Calculated properties

| crystal | symmetry | system | theory | remark | result | measured |
|---|---|---|---|---|---|---|
| Al2PCl | #156 | - | DFT (PBEsol) | - | calculated smallest direct gap 0.768 eV | - |
| Ba2YNbO6 (BYNO) | #225 | +2% biaxial strain in the (111) plane | DFT (PBEsol) | doubtful: the result may have an error that comes from the set-up or the analysis | hole mass (harmonic mean over directions) 1.458 m_e | - |
| Pd (palladium) | - | - | MEAM (force field) | - | volume 14.7 Å³/atom | volume 14.71 Å³/atom (diffraction) |
| Zr3NbTi4Si8 | #25 | +0.8% biaxial strain in the (001) plane | DFT (PBE) | - | longest distance from Zr to its first shell of neighbours 3.100 Å; strain normal to the (001) plane -1.026 % | - |
| Pb5SnS4Se2 | #12 | +3% uniaxial strain along [010], other dimensions held | r2SCAN meta-GGA | - | hole mass (harmonic mean over directions) 0.158 m_e | - |
| Pb2P2S7 | #5 | +1% uniaxial strain along [001] | DFT (PBEsol) | - | hole mass (harmonic mean over directions) 1.272 m_e; energy relative to the unstrained cell 0.173 meV/atom; uniaxial stress, positive in tension 0.251 GPa | - |
| SmHfSi | I4/mmm | at 4 GPa | DFT (PBE) | - | lattice constant a 4.135 Å; lattice constant c 15.86 Å; density 8.743 g/cm³; mean distance to the nearest neighbour 2.898 Å; shortest distance from Si to its first shell of neighbours 2.807 Å; longest distance from Si to its first shell of neighbours 3.164 Å | - |
| VSnS4 | - | 2D slab, +0.75% biaxial strain in its plane | DFT-LDA | - | calculated band gap 0.00 eV | - |
| MoSi2-type Hf2Cu | - | - | vdW-DF-C09 | - | lowest optical phonon at the zone centre (negative if imaginary) 127.8 cm⁻¹ | - |
| NbWMo2S8 | #25 | - | GFN1-xTB (tight binding) | - | bulk modulus 54 GPa | - |
| B2 PtHf | - | - | MACE-MPA-0 (machine-learned potential) | - | volume 18.5 Å³/atom | volume 16.85 Å³/atom (diffraction) |
| ZrWMo4N6 | #156 | at 2 GPa | DFT (PBEsol) | - | volume 10.1 Å³/atom | - |